Computed values

crystal  symmetry  theory  remark  result  observed
SrPdF4  I4/mcm  DFT (r2SCAN)  -  pressure shift rate of the highest-frequency vibrational mode 6.3 cm-1/GPa; Grueneisen coefficient of the highest-lying vibrational mode 0.90; smallest Gruneisen parameter of phonon modes at 50 cm-1 and above -1.3; bulk modulus (K) 73 GPa  -
Rb(HF)(H2PO4)  Pna2_1  DFT (r2SCAN)  -  pressure shift rate of the highest-frequency vibrational mode -35.4 cm-1/GPa; Grueneisen coefficient of the highest-lying vibrational mode -0.31; smallest Gruneisen parameter of phonon modes at 50 cm-1 and above -0.61; bulk modulus (K) 25 GPa  -
Gd2CuO4  Cmce  DFT (r2SCAN)  -  pressure shift rate of the highest-frequency vibrational mode 3.5 cm-1/GPa; Grueneisen coefficient of the highest-lying vibrational mode 0.75; bulk modulus (K) 128 GPa  -
Na6CoS4  P6_3mc  DFT (r2SCAN)  -  pressure shift rate of the highest-frequency vibrational mode 8.7 cm-1/GPa; Grueneisen coefficient of the highest-lying vibrational mode 0.98; smallest Gruneisen parameter of phonon modes at 50 cm-1 and above 0.2; bulk modulus (K) 35 GPa  -
Y2ZnSe4  Fd-3m  r2SCAN+rVV10  -  pressure shift rate of the highest-frequency vibrational mode 5.5 cm-1/GPa; Grueneisen coefficient of the highest-lying vibrational mode 1.44; smallest Gruneisen parameter of phonon modes at 50 cm-1 and above -1.6; bulk modulus (K) 63 GPa  -
Nb4Ni2N  Fd-3m  DFT (r2SCAN)  -  pressure shift rate of the highest-frequency vibrational mode 3.7 cm-1/GPa; Grueneisen coefficient of the highest-lying vibrational mode 1.46; smallest Gruneisen parameter of phonon modes at 50 cm-1 and above -0.1; bulk modulus (K) 232 GPa  -
AlMoO4  Cmmm  r2SCAN+U  -  pressure shift rate of the highest-frequency vibrational mode 4.9 cm-1/GPa; Grueneisen coefficient of the highest-lying vibrational mode 1.42; smallest Gruneisen parameter of phonon modes at 50 cm-1 and above -4.0; bulk modulus (K) 245 GPa  -
SnHPO4  P2_1/c  r2SCAN+rVV10  -  pressure shift rate of the highest-frequency vibrational mode -80.4 cm-1/GPa; Grueneisen coefficient of the highest-lying vibrational mode -0.80; bulk modulus (K) 30 GPa  -
Heusler MgNi2Sn  -  DFT (r2SCAN)  -  pressure shift rate of the highest-frequency vibrational mode 3.7 cm-1/GPa; Grueneisen coefficient of the highest-lying vibrational mode 1.64; smallest Gruneisen parameter of phonon modes at 50 cm-1 and above 1.64; bulk modulus (K) 129 GPa  -
δ-Ni2Al3  P-3m1  DFT (r2SCAN)  -  pressure shift rate of the highest-frequency vibrational mode 4.4 cm-1/GPa; Grueneisen coefficient of the highest-lying vibrational mode 1.66; smallest Gruneisen parameter of phonon modes at 50 cm-1 and above 1.11; bulk modulus (K) 145 GPa  -
Mg3HgTe4  P-43m  r2SCAN+rVV10  -  pressure shift rate of the highest-frequency vibrational mode 8.6 cm-1/GPa; Grueneisen coefficient of the highest-lying vibrational mode 1.26; smallest Gruneisen parameter of phonon modes at 50 cm-1 and above -2.5; bulk modulus (K) 40 GPa  -
Fe4CoB2P  I4/mcm  DFT (r2SCAN)  -  pressure shift rate of the highest-frequency vibrational mode 3.4 cm-1/GPa; Grueneisen coefficient of the highest-lying vibrational mode 1.12; smallest Gruneisen parameter of phonon modes at 50 cm-1 and above 1.12; bulk modulus (K) 206 GPa  -
Fe2Mo3O8  Cmc2_1  r2SCAN+U  In frozen waves, with the same functional and other k-points, the mode nearest to the one at 86 cm⁻¹ lies at 97, so that frequency is doubtful  pressure shift rate of the highest-frequency vibrational mode 3.1 cm-1/GPa; Grueneisen coefficient of the highest-lying vibrational mode 0.67; smallest Gruneisen parameter of phonon modes at 50 cm-1 and above -16.0; bulk modulus (K) 178 GPa  Fe2Mo3O8 (P63mc): bulk modulus = 138.4 GPa (295 K, synchrotron powder XRD in a diamond anvil cell)
Mg2Ge3O8  C2/m  DFT (r2SCAN)  -  pressure shift rate of the highest-frequency vibrational mode 4.7 cm-1/GPa; Grueneisen coefficient of the highest-lying vibrational mode 0.96; smallest Gruneisen parameter of phonon modes at 50 cm-1 and above 0.59; bulk modulus (K) 158 GPa  -
BaLa2MnS5  I4/mcm  DFT (r2SCAN)  -  pressure shift rate of the highest-frequency vibrational mode 7.5 cm-1/GPa; Grueneisen coefficient of the highest-lying vibrational mode 1.17; smallest Gruneisen parameter of phonon modes at 50 cm-1 and above 0.46; bulk modulus (K) 59 GPa  -
LaGaBi2  P6/mmm  r2SCAN+rVV10  -  pressure shift rate of the highest-frequency vibrational mode 6.2 cm-1/GPa; Grueneisen coefficient of the highest-lying vibrational mode 1.44; smallest Gruneisen parameter of phonon modes at 50 cm-1 and above 1.0; bulk modulus (K) 59 GPa  -
Sn4As3  R-3m  r2SCAN+rVV10  -  pressure shift rate of the highest-frequency vibrational mode 2.0 cm-1/GPa; Grueneisen coefficient of the highest-lying vibrational mode 0.64; smallest Gruneisen parameter of phonon modes at 50 cm-1 and above 0.3; bulk modulus (K) 55 GPa  -
ZrGa2  Cmmm  DFT (r2SCAN)  -  pressure shift rate of the highest-frequency vibrational mode 3.6 cm-1/GPa; Grueneisen coefficient of the highest-lying vibrational mode 1.62; smallest Gruneisen parameter of phonon modes at 50 cm-1 and above 1.1; bulk modulus (K) 109 GPa  -
DyCo2Si2  I4/mmm  DFT (r2SCAN)  -  pressure shift rate of the highest-frequency vibrational mode 5.6 cm-1/GPa; Grueneisen coefficient of the highest-lying vibrational mode 2.16; smallest Gruneisen parameter of phonon modes at 50 cm-1 and above 1.12; bulk modulus (K) 159 GPa  -
Ti4GaC3 MAX phase  -  DFT (r2SCAN)  -  pressure shift rate of the highest-frequency vibrational mode 3.7 cm-1/GPa; Grueneisen coefficient of the highest-lying vibrational mode 0.97; smallest Gruneisen parameter of phonon modes at 50 cm-1 and above 0.96; bulk modulus (K) 186 GPa  -
BaV6O11  Cmcm  r2SCAN+U  -  pressure shift rate of the highest-frequency vibrational mode 3.7 cm-1/GPa; Grueneisen coefficient of the highest-lying vibrational mode 0.96; smallest Gruneisen parameter of phonon modes at 50 cm-1 and above 0.37; bulk modulus (K) 187 GPa  -
Bi6WO12  R-3  r2SCAN+rVV10  -  pressure shift rate of the highest-frequency vibrational mode 2.0 cm-1/GPa; Grueneisen coefficient of the highest-lying vibrational mode 0.20; smallest Gruneisen parameter of phonon modes at 50 cm-1 and above -0.12; bulk modulus (K) 81 GPa  -
Sr2MgGe2O7  P-42_1m  DFT (r2SCAN)  -  pressure shift rate of the highest-frequency vibrational mode 8.6 cm-1/GPa; Grueneisen coefficient of the highest-lying vibrational mode 0.84; smallest Gruneisen parameter of phonon modes at 50 cm-1 and above 0.2; bulk modulus (K) 84 GPa  -
orthorhombic CuTa2O6  Pmmm  DFT (r2SCAN)  -  pressure shift rate of the highest-frequency vibrational mode 3.9 cm-1/GPa; Grueneisen coefficient of the highest-lying vibrational mode 0.82; smallest Gruneisen parameter of phonon modes at 50 cm-1 and above -0.54; bulk modulus (K) 195 GPa  -
Rb3TiF7  P4/mbm  DFT (r2SCAN)  -  pressure shift rate of the highest-frequency vibrational mode 7.3 cm-1/GPa; Grueneisen coefficient of the highest-lying vibrational mode 0.33; smallest Gruneisen parameter of phonon modes at 50 cm-1 and above 0.18; bulk modulus (K) 29 GPa  -
CaAl2Si2  P-3m1  DFT (r2SCAN)  -  pressure shift rate of the highest-frequency vibrational mode 6.4 cm-1/GPa; Grueneisen coefficient of the highest-lying vibrational mode 1.09; smallest Gruneisen parameter of phonon modes at 50 cm-1 and above 0.91; bulk modulus (K) 66 GPa  -
CrRhAs  P-62m  DFT (r2SCAN)  -  pressure shift rate of the highest-frequency vibrational mode 3.3 cm-1/GPa; Grueneisen coefficient of the highest-lying vibrational mode 2.04; smallest Gruneisen parameter of phonon modes at 50 cm-1 and above 1.1; bulk modulus (K) 159 GPa  -
YCuS2  Pnma  DFT (r2SCAN)  -  pressure shift rate of the highest-frequency vibrational mode 7.0 cm-1/GPa; Grueneisen coefficient of the highest-lying vibrational mode 1.43; smallest Gruneisen parameter of phonon modes at 50 cm-1 and above -0.3; bulk modulus (K) 77 GPa  -
SrCoSbO5  C2/c  r2SCAN+U  -  pressure shift rate of the highest-frequency vibrational mode 8.6 cm-1/GPa; Grueneisen coefficient of the highest-lying vibrational mode 1.11; smallest Gruneisen parameter of phonon modes at 50 cm-1 and above -3.8; bulk modulus (K) 105 GPa  -
Ca2Rh  Fm-3m  DFT (r2SCAN)  -  pressure shift rate of the highest-frequency vibrational mode 3.6 cm-1/GPa; Grueneisen coefficient of the highest-lying vibrational mode 0.77; smallest Gruneisen parameter of phonon modes at 50 cm-1 and above 0.77; bulk modulus (K) 43 GPa  -
Zn(N3)2  P2_1/c  r2SCAN+rVV10  -  pressure shift rate of the highest-frequency vibrational mode 8.7 cm-1/GPa; Grueneisen coefficient of the highest-lying vibrational mode 0.10; smallest Gruneisen parameter of phonon modes at 50 cm-1 and above -0.5; bulk modulus (K) 28 GPa  -
Sr2Ti6O13  C2/m  r2SCAN+U  -  pressure shift rate of the highest-frequency vibrational mode 8.3 cm-1/GPa; Grueneisen coefficient of the highest-lying vibrational mode 1.22; smallest Gruneisen parameter of phonon modes at 50 cm-1 and above -0.7; bulk modulus (K) 126 GPa  -